DFT results

Q: What does PBE+D4 give for Ga2SeS in P-6m2 (ordered, space group P-6m2, 33% unlike pairs)?
A: The theoretical electronic band gap is 0.92 eV.

Task: estimate the LDA result for Ti2CN in P3m1.
Answer: theoretical electronic band gap 0.00 eV

Task: estimate the PBE result for Ni2Ag3Cu2Ga in Pmmm (-3% (001) biaxial strain).
Answer: theoretical electronic band gap 0.00 eV

Task: estimate the PBEsol result for cubic perovskite SnHfO3 (P = 12 GPa).
Answer: theoretical electronic band gap 1.65 eV

Q: What does PBE give for HfTi7Si8 in Pmmm (uniaxially strained by -1.6% along [010])?
A: The theoretical electronic band gap is 0.00 eV.

Q: What does PBEsol give for HfZrCrN3 in I4mm?
A: The theoretical electronic band gap is 0.00 eV.

Task: estimate the PBEsol result for RuPtS4 in Cmmm (at 6 GPa).
Answer: theoretical electronic band gap 0.00 eV

Experiment gives ScN (Fm-3m) a band gap of 0.9 eV.
Task: estimate the HSE06 result for rock-salt scandium nitride.
Answer: theoretical electronic band gap 0.93 eV

Q: What does HSE06@PBE give for SrPbAsBr in Pmm2?
A: The theoretical electronic band gap is 0.77 eV.

Experiment gives ZnF2 (P42/mnm) a band gap of 7.0 eV.
Task: estimate the GLLB-SC result for ZnF2 (zinc fluoride) in P6222.
Answer: theoretical electronic band gap 8.29 eV

Q: What does B3PW91 give for HfSSe in P-3m1 (P = 4 GPa) (remark: doubtful: the step to a band edge, which was taken from another method's bands, may not hold here)?
A: The theoretical electronic band gap is 1.01 eV.

Experiment gives unstrained MoN (P63mc) a band gap of 0 eV (a metal, no gap).
Task: estimate the PBEsol result for delta3-molybdenum mononitride ([0001] axis strained by -3%, remaining dimensions unchanged).
Answer: theoretical electronic band gap 0.00 eV

Q: What does WC give for NaBiF2Br2 in P4mm?
A: The theoretical electronic band gap is 1.46 eV.

Task: estimate the PBE result for In6N5P in P3m1.
Answer: theoretical electronic band gap 0.00 eV

Q: What does PBE give for NbWMo2 in Cmm2 (+3% uniaxial strain along [100], other dimensions held)?
A: The theoretical electronic band gap is 0.00 eV.

Q: What does WC give for MnFe2 in P-3m1 (+1.5% (0001) biaxial strain, out-of-plane dimension fixed)?
A: The theoretical electronic band gap is 0.00 eV.

Experiment gives unstrained AlSb (F-43m) a band gap of 1.63 eV (300 K).
Task: estimate the PBEsol result for wurtzite aluminum antimonide ([11-20], [0001] shear strain component = +3%).
Answer: theoretical electronic band gap 0.85 eV

Experiment gives Ta2Al (P42/mnm) at ambient pressure a band gap of 0 eV (metallic, no gap).
Task: estimate the r2SCAN result for sigma-phase Ta2Al (P = 7.5 GPa).
Answer: theoretical electronic band gap 0.00 eV

Experimentally, Ga2O3 (R-3c) has a band gap of 5.1 eV (α, corundum).
Q: What does PBEsol give for corundum-type gallium(III) oxide?
A: The theoretical electronic band gap is 2.70 eV.

Task: estimate the r2SCAN result for ZrPt3Si2Ge2 in Pm.
Answer: theoretical electronic band gap 0.00 eV

Task: estimate the PBEsol result for W2SnGeO8 in Cmm2 (remark: doubtful: the gap is so narrow that the bands may be crossed or inverted).
Answer: theoretical electronic band gap 0.11 eV

Task: estimate the PBEsol result for Ba2PdWO6 in Fm-3m.
Answer: theoretical electronic band gap 0.00 eV

Q: What does vdW-DF2 give for an atomically thin sheet of Pt2Se3Te (remark: doubtful: so small a gap may close between the k-points)?
A: The theoretical electronic band gap is 0.05 eV.

Task: estimate the PBE result for YScN2 in P4/mmm.
Answer: theoretical electronic band gap 0.00 eV